Task: estimate the rev-vdW-DF2 result for a sheet of Td-WSe2 (Pmn21) (2 layers).
Answer: work function 5.10 eV
Experimentally, WSe2 (P63/mmc) has a work function of 3.95 eV (monolayer, film, UPS).

Task: estimate the PBEsol result for a neutral vacant niobium site in a sheet of NbWS4 (cell size N_atoms = 36).
Answer: work function 5.92 eV

Task: estimate the r2SCAN result for the (100) surface of Ti2SiGe3 (C2) (4.3 Å film).
Answer: work function 4.56 eV

Q: What does rev-vdW-DF2 give for a sheet of TiTe2 (R3m) (4 layers) (remark: doubtful)?
A: The work function is 5.36 eV.
In experiments on TiTe2 (1T-CdI2 type, P-3m1), the work function is 5.5 eV ((001) face, very-low-energy electron diffraction).

Task: estimate the PBE result for a (111) slab of pyrite-type platinum diantimonide (No. 205) (thickness t = 3.7 Å).
Answer: work function 4.30 eV

Q: What does r2SCAN give for a (001) slab of tetragonal Pd4Se (No. 114) (thickness t = 11.3 Å)?
A: The work function is 4.73 eV.

Q: What does PBEsol give for a (11-20) slab of trigonal MnSiSb2 (No. 156) (thickness t = 6.0 Å)?
A: The work function is 4.79 eV.

Task: estimate the r2SCAN result for the (110) surface of Pt2Pd4GeSi2 (Amm2) (6.9 Å film).
Answer: work function 4.74 eV